Computed values

compound & space group & system & functional & remark & result & experiment \\
\hline
hexagonal C$_2$Ta$_3$V & #194 & - & MACE-MPA-0 (machine-learned potential) & - & cell volume per atom 13.4 Å^3/atom & - \\
trigonal S$_3$Se$_7$Sn$_5$ & #156 & - & SevenNet-0+D3(BJ) (machine-learned potential) & - & cell volume per atom 23.8 Å^3/atom & - \\
GaAlP2 & P3m1 & +1% uniaxial strain along [0001], other dimensions held & r2SCAN meta-GGA & - & m$_h$* (harmonic average over directions) 0.335 mₑ; E(ε) − E(0) 1.223 meV/atom; uniaxial stress (+ tensile, − compressive) 1.899 GPa & - \\
corundum-type In$_2$O$_3$ & #167 & - & HSE03 & - & calculated E$_g$ (direct) 2.233 eV & In2O3 (Ia-3): optical gap = 3.7 eV (roughly, the onset of strong absorption, above a weak onset, at an unstated temperature) \\
tetragonal Cl$_6$KPSn$_2$ & #123 & with the lattice vectors of RbSn$_2$PCl$_6$ & DFT (PBE) & - & density of electronic states g(E) within roughly 0.2 eV on either side of the Fermi level 1.522 states/eV per atom & - \\
tetragonal C$_3$Si$_2$Sn & #119 & - & DFT (PBEsol) & - & static relative permittivity 11.7 & - \\
SnGe3TeSe3 & Pm & +1.6% biaxial strain in the (001) plane & optB86b-vdW & doubtful & electron effective mass 0.26 mₑ & - \\
wurtzite InSb & P63mc & - & revPBE & - & cell volume per atom 37.8 Å^3/atom & InSb (F-43m): volume = 33.85 Å³/atom (diffraction) \\
monoclinic AlGa$_3$In$_2$N$_6$ & #8 & +0.75% (100) biaxial strain & DFT (PBEsol) & - & electron effective mass 0.10 mₑ & - \\
SnSb2Te4 & - & sheet, +1.5% biaxial strain in its plane & HSE06@PBE & - & ionisation energy 5.20 eV & - \\
tetragonal C$_2$VZr & #123 & +3% (001) biaxial strain & DFT (PBEsol) & - & DOS at E$_F$ 0.487 states/eV per atom; average v$_F$ 3.967 10⁵ m/s; E(ε) − E(0) 32.58 meV/atom; mean in-plane stress σ$_∥$ (positive = tensile) 15.41 GPa & - \\
tetragonal Cd$_3$SeTe$_2$ & #119 & +1.6% (001) biaxial strain & PBE0@PBE & doubtful: the k-mesh, or the interpolation on it, may be too coarse & calculated band-gap energy 1.89 eV & - \\
cubic AsMnPt & #216 & antiferromagnetic order between adjacent (001) planes & DFT (PBEsol) & - & ρ 10.31 g/cc; average nearest-neighbor distance ⟨d$_{NN}$⟩ 2.572 Å & - \\
InGaTe2 & I222 & - & PET-MAD-S 1.6 (machine-learned potential) & - & cell volume per atom 31.0 Å^3/atom & - \\
cubic AgAlCs$_2$F$_6$ & #225 & - & HSE06 hybrid DFT & - & calculated E$_g$ (direct) 5.647 eV & - \\
trigonal AsB$_3$Ga$_3$N$_5$ & #156 & - & r2SCAN+rVV10 & - & cell volume per atom 10.0 Å^3/atom & - \\
orthorhombic CoCu$_2$S$_4$Sn & #42 & - & DFT (PBEsol) & - & maximum first-shell bond length around copper 2.264 Å & - \\
tetragonal AlCa$_2$O$_6$Ta & #123 & - & SevenNet-l3i5+D3(BJ) (machine-learned potential) & - & formation energy per atom -3.08 eV per atom & - \\
orthorhombic Ag$_2$BaSe$_4$Sn & #23 & uniaxial strain ∥ [001]: +3% & DFT (PBEsol) & - & E(ε) − E(0) 2.116 meV/atom; uniaxial stress (+ tensile, − compressive) 0.811 GPa & - \\
Ga3AlO6 & R3 & -0.8% biaxial strain in the (0001) plane & PET-OMAD-S (machine-learned potential) & - & E(ε) − E(0) 1.809 meV/atom; mean in-plane stress σ$_∥$ (positive = tensile) -3.853 GPa & - \\
MoCo2B4 & Immm & -1% uniaxial strain along [001] & PET-OMat-S (machine-learned potential) & - & E(ε) − E(0) 1.371 meV/atom; uniaxial stress (+ tensile, − compressive) -5.414 GPa & - \\
monoclinic AsGa$_2$P & #6 & +2.4% (010) biaxial strain & DFT-LDA & - & maximum first-shell bond length around phosphorus 2.418 Å; ε$_{zz}$ (z normal to the (010) plane) -1.176 % & - \\
monoclinic As$_4$Li$_7$V & #15 & - & DFT (PBE) & - & magnetization M 0.00 Bohr magnetons per atom & - \\
dyscrasite (Ag$_3$Sb) & #25 & -0.5% (001) biaxial strain & PET-OMAD-S (machine-learned potential) & - & E(ε) − E(0) 0.233 meV/atom; mean in-plane stress σ$_∥$ (positive = tensile) -0.377 GPa & - \\